Computed values

Within r²SCAN+rVV10, FrSnBr3 (Pm-3m) is found to have a volume of 38.7 A^3/atom.
Within r²SCAN+rVV10, Ba2TeCl2 (P-3m1) is found to have a volume of 36.6 A^3/atom.
Within r2SCAN, orthorhombic Fe2SnP (Pmmn) is found to have a volume of 14.9 A^3/atom.
cubic Cd2Nb2O7 (Fd-3m) was studied in r2SCAN, where its volume equals 12.7 A^3/atom. In experiments on it, the volume is 12.67 Å³/atom (diffraction).
monoclinic RbBiSnS3 (P2_1/m) was studied in r²SCAN+rVV10, where its volume equals 29.3 A^3/atom.
tetragonal AgInSiSe4 (I-4) was studied in r²SCAN+rVV10, where its volume equals 26.8 A^3/atom.
monoclinic Cs4CuSb2Br12 (C2/m) was studied in r²SCAN+U+rVV10, where its volume equals 33.8 A^3/atom.
orthorhombic Ca2Au5Ga4 (Fmmm) was studied in r2SCAN, where its volume equals 20.7 A^3/atom.
tetragonal NbSiSe (P4/nmm) was studied in r²SCAN+rVV10, where its volume equals 18.5 A^3/atom.
La2Zn (Pnma) was studied in r2SCAN, where its volume equals 29.5 A^3/atom.
YRhAg2 (P4/mmm) was studied in r2SCAN, where its volume equals 18.3 A^3/atom.
Within r²SCAN+rVV10, monoclinic K2Zn2MnTe4 (C2/m) is found to have a volume of 29.9 A^3/atom.